Computed values

Formula & Symmetry & System & Method & Remark & Result & expt. \\
\hline
BaCa₃Rh₆Cu₂ & R3m & -3.6% uniaxial deformation along [0001], cell otherwise fixed & SOGGA11 & - & density of states N(E) averaged over approximately E_F ± 0.4 eV 0.908 states/eV per atom & - \\
CsRbIrCl₄Br₂ & I4̄m2 & (001)-plane biaxial strain: +1.2% & DFT (PBEsol) & - & spin polarisation in the vicinity of the Fermi level -63.71 %; largest on-site spin moment 0.521 μB; energy relative to the unstrained structure 0.479 meV/atom; mean in-plane stress (negative in compression) 0.200 GPa & - \\
P4SO6 & P21/c & at 1 GPa & PET-OMat-S+D3(BJ) (machine-learned potential) & - & minimum optical phonon frequency ω_min at the Γ point (imaginary modes negative) 45.37 cm-1 & - \\
TaMnPd₆ & P4/mmm & - & DFT-LDA & - & E_form -0.36 eV/atom & - \\
B4P3Bi & I-42m & - & SOGGA11 & - & minimum optical phonon frequency ω_min at the Γ point (imaginary modes negative) 173.9 cm-1 & - \\
IF₅ & Cmc2₁ & (001)-plane biaxial strain: +1% & PET-OMat-S+D3(BJ) (machine-learned potential) & - & atomic volume 17.2 Å³/atom & unstrained IF5 (C2/c): volume 15.91 Å³/atom (diffraction) \\
C12H4N4S3 & Pna21 & at 4.5 GPa & r2SCAN+D3(BJ) & without LO-TO splitting & maximum zone-center phonon frequency (no LO-TO splitting) 3253 cm-1 & - \\
C₁₀H₁₄O₄Pt & P1̄ & under 3 GPa pressure & rVV10 & - & m_h* (harmonic average over directions) 1.560 m_0 & - \\
K₅HCl₄ & R3̄m & - & HSE06 hybrid DFT & - & calculated smallest direct gap 5.146 eV & - \\
Na₉PTe₃ & Pm3̄m & - & HLE17 & doubtful & m_h* (harmonic average over directions) 1.490 m_0 & - \\
BaZrPd2Sb2 & P-3m1 & -3% biaxial strain in the (0001) plane & r2SCAN meta-GGA & - & strain component in the direction normal to (0001) 3.131 % & - \\
TiNbCu₄Al₂ & P4/mmm & (001)-plane biaxial strain: -1% & DFT (PBEsol) & - & atomic volume 13.4 Å³/atom & - \\
Sr₂MnWO₆ & P2₁/c & (100)-plane biaxial strain: +2.4% & PBEsol0 & not the ground state & largest on-site spin moment 4.438 μB & unstrained Sr2MnWO6 (P21/c): ordered moment 4.54 μB (for Mn, 2.4 K, neutron powder diffraction) \\
perovskite BiInO₃ & Pna2₁ & (100)-plane biaxial strain: +2.25% & DFT (PBEsol) & - & calculated band gap 2.91 eV & - \\
A15 V₃Sn & - & -2.4% uniaxial deformation along [111] & DFT (PBEsol) & - & atomic volume 14.7 Å³/atom & unstrained V3Sn (Pm-3n): volume 15.44 Å³/atom (diffraction) \\
Sr2Pd3MgBi4 & P-4m2 & - & DFT (PBEsol) & doubtful & density of states N(E) averaged over approximately E_F ± 0.2 eV 0.337 states/eV per atom & - \\
ordered Ga₀.₄Sc₀.₆N & I4/mmm & - & r2SCAN meta-GGA & - & calculated band gap 0.86 eV & - \\
NbSn₃Se₇Te & P3m1 & - & r2SCAN meta-GGA & - & density of states N(E) averaged over approximately E_F ± 0.4 eV 0.499 states/eV per atom & - \\
FrCsPtH₂ & P4/nmm & - & LAK & doubtful: it includes the strain energy of another functional's geometry & energy relative to the P4/mmm ordering -0.749 meV/atom & - \\
Co₄NiAl₃ & P4mm & - & EAM (force field) & doubtful: it relaxed to a cell whose proportions differ from the given one's by over 8% & atomic volume 11.7 Å³/atom & - \\
Cr2Al & P-3m1 & spins up-up-down & WC & - & calculated band gap 0.00 eV & - \\
Co₃GaAl₂ & I4/mmm & I4/mmm-ordered, unlike-pair fraction 56% & SCAN & doubtful: it includes the strain energy of another functional's geometry & E_form -0.51 eV/atom & - \\
HfZrAg8 & C2/m & +2.4% uniaxial strain along [100] & r2SCAN meta-GGA & - & density of states N(E) averaged over approximately E_F ± 0.2 eV 0.410 states/eV per atom; stress along the uniaxial loading direction (positive for tension) 2.149 GPa & - \\
CoCuO₄ & I4₁md & constrained to the IrCuO₄ lattice & HSE06 hybrid DFT & - & total magnetic moment per atom 0.67 Bohr magnetons per atom & - \\